MnS$_{2}$ (space group Pa-3), -2.25% [111] uniaxial strain by MACE-MPA-0 (machine-learned potential) => cell volume per atom 14 Å³ per atom
ordered Co$_{2}$Ge$_{0.5}$Si$_{0.5}$ (space group R-3m) by PET-OMat-S (machine-learned potential) => cell volume per atom 13 Å³ per atom
Fe$_{6}$Co$_{5}$Ni (space group Cmmm), -0.5% equibiaxial strain in (001) by CHGNet 0.3.0 (machine-learned potential) (remark: doubtful: it relaxed to a cell whose proportions differ from the given one's by over 8%) => cell volume per atom 11 Å³ per atom
Bi$_{2}$Te$_{2}$Se (space group R-3m), -2% equibiaxial strain in (0001) by GFN1-xTB (tight binding) => cell volume per atom 28 Å³ per atom
B2 LuIr (space group Pm-3m), +0.5% biaxial strain in the (001) plane by r2SCAN meta-GGA => cell volume per atom 19 Å³ per atom [experiment: unstrained LuIr (Pm-3m): volume 18.50 Å³/atom (diffraction)]
wurtzite MgTe (space group P63mc), -2.4% biaxial strain in the (0001) plane by DFT-LDA => cell volume per atom 32 Å³ per atom [experiment: unstrained MgTe (P63mc): volume 33.00 Å³/atom (diffraction)]
Ga$_{2}$AlBN$_{4}$ (space group Cm) by DFT (PBE) => cell volume per atom 10 Å³ per atom
Mg$_{3}$MnZn$_{2}$O$_{6}$ (space group P3m1), P3m1 atomic arrangement with 12% mixed pairs by rigid-ion Morse (force field) => cell volume per atom 12 Å³ per atom
Hg$_{4}$PbSiP$_{4}$ (space group Amm2) by PET-MAD-S 1.6 (machine-learned potential) (remark: doubtful: it relaxed to a cell whose proportions differ from the given one's by over 8%) => cell volume per atom 24 Å³ per atom
YSc$_{2}$InN$_{4}$ (space group I-4m2), +0.75% equibiaxial strain in (001) by r2SCAN+D3(BJ) => cell volume per atom 13 Å³ per atom
ReSSe (space group R3m) by DFT-LDA => cell volume per atom 18 Å³ per atom
GaAl$_{2}$B$_{2}$N$_{5}$ (space group R3m), R3m atomic arrangement with 0% mixed pairs by r2SCAN meta-GGA => cell volume per atom 9 Å³ per atom
Ga$_{4}$N$_{3}$As (space group P3m1) by DFT (PBE) => cell volume per atom 14 Å³ per atom
BaSrAs$_{4}$O$_{12}$ (space group P2/m) by MACE-MPA-0+D3(BJ) (machine-learned potential) => cell volume per atom 13 Å³ per atom
TaVH (space group Cm) by PET-OMat-S (machine-learned potential) => cell volume per atom 11 Å³ per atom
macedonite (PbTiO$_{3}$), +0.8% equibiaxial strain in (001) by PBEsol+U => cell volume per atom 12 Å³ per atom [experiment: unstrained PbTiO3 (P4mm): volume 12.68 Å³/atom (298 K, diffraction)]
In2Ga3Al3N8 (space group Cm), +1% uniaxial strain along [001] by SevenNet-0 (machine-learned potential) => cell volume per atom 12 Å³ per atom
Y$_{2}$NAs (space group P3m1) by DFT-LDA => cell volume per atom 23 Å³ per atom
InAlO3 (space group R3m) by DFT (PBE) => cell volume per atom 11 Å³ per atom
WMo$_{3}$S$_{6}$Se$_{2}$ (space group Cm), at 1.5 gigapascals by PET-OMat-S+D3(BJ) (machine-learned potential) => cell volume per atom 18 Å³ per atom
CsVBr$_{3}$ (space group P6$_{3}$/mmc), +1.5% equibiaxial strain in (0001) by PET-OMat-S+D3(BJ) (machine-learned potential) => cell volume per atom 32 Å³ per atom [experiment: unstrained CsVBr3 (P63/mmc): volume 31.36 Å³/atom (diffraction)]
TiRh3 (space group Pm-3m) by DFT (PBEsol) => cell volume per atom 14 Å³ per atom [experiment: volume 13.96 Å³/atom (diffraction)]
NaBi (space group P4/mmm) by DFT (PBEsol) => cell volume per atom 28 Å³ per atom
TaNbO$_{5}$ (space group Pmn2$_{1}$), -3% equibiaxial strain in (001) by DFT (PBEsol) => cell volume per atom 13 Å³ per atom
HfZr$_{2}$NbO$_{8}$ (space group R-3m), at 7.5 gigapascals by DFT (PBEsol) => cell volume per atom 10 Å³ per atom
SnSi$_{5}$C$_{6}$ (space group P3m1) by PET-OMat-S (machine-learned potential) => cell volume per atom 11 Å³ per atom
KNaMg$_{2}$As$_{2}$ (space group P4mm) by DFT (PBEsol) => cell volume per atom 25 Å³ per atom
LiScO$_{2}$ (space group R-3m) by rigid-ion Morse (force field) => cell volume per atom 10 Å³ per atom
cubic PbZrO$_{3}$ by r2SCAN meta-GGA => cell volume per atom 14 Å³ per atom [experiment: PbZrO3 (Pbam): volume 14.27 Å³/atom (100 K, diffraction)]
Al$_{2}$Ga$_{2}$P$_{3}$As (space group Pm), -1.6% [100] uniaxial strain by GFN1-xTB (tight binding) => cell volume per atom 22 Å³ per atom
SrAl$_{2}$PbO$_{6}$ (space group P4/mmm), at 1.5 gigapascals by DFT (PBEsol) => cell volume per atom 11 Å³ per atom
TiMo4 (space group R-3m), at 4 GPa by r2SCAN meta-GGA => cell volume per atom 16 Å³ per atom